{"compound": "AlTaO4", "space_group": "Pbcn, no. 60", "system": "+0.5% isotropic strain within the (001) plane", "method": "GGA-PBEsol", "V/N [A^3/atom]": 10, "expt.": "unstrained AlTaO4 (Pbcn): volume = 10.06 Å³/atom (diffraction)"}
{"compound": "CoAl", "space_group": "R-3m", "system": "+1.5% uniaxial strain along [11-20], other dimensions held", "method": "SevenNet-0 (machine-learned potential)", "energy relative to the unstrained structure [meV/atom]": 2.223, "uniaxial normal stress (compression negative) [GPa]": 3.659}
{"compound": "Ba2YNbO6", "space_group": "Fm-3m", "system": "+1.5% biaxial strain in the (001) plane, other dimensions held", "method": "r²SCAN", "mean nearest-neighbor separation [Å]": 2.232, "shortest center-to-vertex distance in the Ba coordination polyhedron [Å]": 3.016, "largest Ba–ligand distance in the first coordination shell [Å]": 3.038}
{"compound": "Mg2Zn2Si4P3N5", "space_group": "P1, no. 1", "system": "-1% axial strain in the [100] direction", "method": "GGA-PBE", "theoretical VBM–CBM gap [eV]": 1.7}
{"compound": "ordered Na0.5Li0.5NbO3", "space_group": "R32, no. 155", "method": "GGA-PBE", "a-axis lattice constant [Å]": 5.399, "lattice parameter c [Å]": 13.75, "mass per unit volume [g/cc]": 4.474, "mean nearest-neighbor separation [Å]": 2.037}
{"compound": "Cs4V2S5", "space_group": "Cm, no. 8", "method": "PET-OMat-S (machine-learned potential)", "V/N [A^3/atom]": 44}
{"compound": "CsCl-type CoFe", "system": "-1.2% isotropic strain within the (001) plane", "method": "GGA-PBEsol", "mass per unit volume [g/cc]": 8.777, "mean nearest-neighbor separation [Å]": 2.416, "shortest center-to-vertex distance in the Fe coordination polyhedron [Å]": 2.416, "largest Fe–ligand distance in the first coordination shell [Å]": 2.416, "ε⊥ (normal to the (001) plane) [%]": 1.442, "expt.": "unstrained CoFe (wairauite, Pm-3m): density = 8.2 g/cm³"}
{"compound": "ZnTe", "space_group": "F-43m", "system": "-0.5% biaxial strain in the (001) plane", "method": "GGA-PBEsol", "energy relative to the unstrained structure [meV/atom]": 0.404, "average in-plane stress (σxx + σyy)/2 (tensile > 0) [GPa]": -0.341}
{"compound": "Ba3B2As4", "space_group": "P2_12_12_1, no. 19", "system": "(010)-plane biaxial strain: +2%, cell clamped out of plane", "method": "HSE06@PBE", "theoretical VBM–CBM gap [eV]": 2.1}
{"compound": "Sr2RuNbO6", "space_group": "P4/mmm, no. 123", "method": "GGA-PBEsol", "V/N [A^3/atom]": 12}
{"compound": "In4PbSi", "space_group": "R3m, no. 160", "method": "MACE-MPA-0 (machine-learned potential)", "remark": "without LO-TO splitting", "maximum zone-center phonon frequency (no LO-TO splitting) [cm⁻¹]": 176}
{"compound": "ScB3N4", "space_group": "Pmm2, no. 25", "method": "rev-vdW-DF2", "mass per unit volume [g/cc]": 2.607, "mean nearest-neighbor separation [Å]": 1.523, "a-axis lattice constant [Å]": 2.663, "lattice constant b [Å]": 6.244, "lattice parameter c [Å]": 5.111, "mean distance between the scandium site and the 3 closest atoms [Å]": 1.850}
{"compound": "InS", "system": "sheet, -2.4% uniaxial strain along a shortest lattice vector", "method": "PBE+D3(BJ)+SOC", "ionisation energy [eV]": 6.4}
{"compound": "ordered Ba3Si0.5Ge0.5O5", "space_group": "I-42m, no. 121", "system": "-0.5% isotropic strain within the (110) plane", "method": "r²SCAN", "ε⊥ (normal to the (110) plane) [%]": 0.466}
{"compound": "ScCdSi", "space_group": "P-6m2, no. 187", "method": "DFT-LDA", "formation enthalpy [eV atom⁻¹]": -0.4}
{"compound": "W6PtAl", "space_group": "Pm-3, no. 200", "system": "+1.5% isotropic strain within the (001) plane", "method": "GGA-PBE", "V/N [A^3/atom]": 16}
{"compound": "ordered In0.625Ga0.375Te", "space_group": "C2, no. 5", "system": "(100)-plane biaxial strain: +1.6%, cell clamped out of plane", "method": "HSE06@PBE", "theoretical VBM–CBM gap [eV]": 0.5}
{"compound": "ordered Zr0.5Ti0.5O2", "space_group": "I-4m2, no. 119", "system": "+2% isotropic strain within the (001) plane", "method": "r²SCAN", "lowest Γ-point phonon frequency excluding acoustic modes (imaginary reported as negative) [cm⁻¹]": -223.3, "average ε∞": 5.116, "isotropically averaged refractive index n(λ → ∞)": 2.262, "ne − no": -0.115, "expt.": "Zr0.5Ti0.5O2 (Pbcn): refractive index = 2.2 (film, at 500 nm)"}
{"compound": "HfTiB2", "space_group": "Pmc21", "method": "PET-OMat-S (machine-learned potential)", "G_Hill [GPa]": 159.2, "E_VRH [GPa]": 374.3}
{"compound": "ordered Cd0.25Zn0.75S", "space_group": "P3m1, no. 156", "system": "(10-10)-plane biaxial strain: +1.5%, cell clamped out of plane", "method": "GGA-PBE", "lowest Γ-point phonon frequency excluding acoustic modes (imaginary reported as negative) [cm⁻¹]": 44.30, "average ε∞": 6.015}
{"compound": "YAl2N3", "space_group": "P-3m1, no. 164", "method": "PET-MAD-S 1.6 (machine-learned potential)", "V/N [A^3/atom]": 10}
{"compound": "LaYSc2O6", "space_group": "P3m1, no. 156", "method": "GGA-PBEsol", "electron effective mass m* [m_e]": 1.04}
{"compound": "IrCoNi2Si4", "space_group": "Pm, no. 6", "method": "GGA-PBEsol", "V/N [A^3/atom]": 12}
{"compound": "Co3Si", "space_group": "P63/mmc", "system": "spins alternating (0001) planes", "method": "optB88-vdW", "magnetic moment [μ_B/atom]": 0.0}